fcc Ir in Fm-3m, under uniaxial strain of -0.75% in the [111] direction / GFN1-xTB (tight binding) / V/N: 15.2 A^3/atom [experiment: unstrained Ir (Fm-3m): volume 14.15 Å³/atom (diffraction)]
AgTiZr in P4/nmm / MACE-MPA-0 (machine-learned potential) / V/N: 19.3 A^3/atom